First-principles data

DFT (r2SCAN) gives hexagonal NbSn2 (space group P6222, No. 180) (spin polarisation off) a volume of 22.5 Å^3/atom. Experiment gives NbSn2 (Fddd) a volume of 22.12 Å³/atom (diffraction).
r2SCAN+rVV10 gives BiGaO2(CO3) (space group P21/c) a volume of 12.6 Å^3/atom.
DFT (r2SCAN) gives KGd2Cl4 (space group C2/m) a modulus of rigidity of 18 GPa and an E of 45 GPa.
DFT (r2SCAN) predicts that CsMn2SbBr2 (space group P-42m) (remark: the magnetic order is undecided) has a net magnetic moment μ of 0.00 μ_B/atom.
DFT (r2SCAN) gives orthorhombic MgAl2O4 (space group C2221, No. 20) a formation energy per atom of -3.12 eV per atom. As measured, MgAl2O4 (Fd-3m) has a formation enthalpy of -2299 kJ/mol, or -3.404 eV/atom (298 K, NIST-JANAF thermochemical tables).
DFT (r2SCAN) predicts that trigonal Y2Mg2O5 (space group P-3m1, No. 164) has a formation energy per atom of -3.39 eV per atom.
DFT (r2SCAN) gives NdYSc2O6 (space group Pmn21) (remark: 4f moments left out) a net magnetic moment μ of 0.00 μ_B/atom.
DFT (r2SCAN) predicts that hexagonal PuCuHg (space group P-62m, No. 189) has a formation energy per atom of -0.19 eV per atom.
r2SCAN+U predicts that CuFeSc2O5 (space group P-6m2) has a highest magnetic moment on any atom of 3.76 Bohr magnetons and an energy by which FM order is favored over the best competing order of -246.6 meV per magnetic atom.
r2SCAN+U predicts that triclinic ZnNiFeGaO5 (space group P-1, No. 2) has a highest magnetic moment on any atom of 3.96 Bohr magnetons, a magnetization of 0.00 T and an energy by which FM order is favored over the best competing order of -18 meV per magnetic atom.
r2SCAN+U gives rhombohedral BiFeO3 (space group R3c, No. 161) a modulus of rigidity of 45 GPa and an E of 118 GPa.
DFT (r2SCAN) gives the (11-20) surface of nickeline (NiAs) (space group P63/mmc) (no spin) a work function φ of 4.93 eV.
hybrid DFT (HSE06) gives tetragonal LaMn3AlN4 (space group P42/m, No. 84) a volume of 12.5 Å^3/atom.
r2SCAN+rVV10 gives MgSb5 (space group P-3m1) a crystal density of 6.01 g/cm3, a decomposition energy (negative if stable) of 28 meV per atom, a crystal binding energy relative to isolated atoms of 2.74 eV per atom and a DOS(E_F) of 0.20 per eV per atom.
DFT (r2SCAN) gives the (111) surface of ZrMnNi (space group Amm2) a surface energy σ of 2.03 J/m².
diffusion Monte Carlo on cohesion (with LDA's fixed nodes, against r2SCAN) gives tetragonal CaC2 (space group I4/mmm, No. 139) a diffusion Monte Carlo correction to the cohesive energy of -0.04 eV per atom.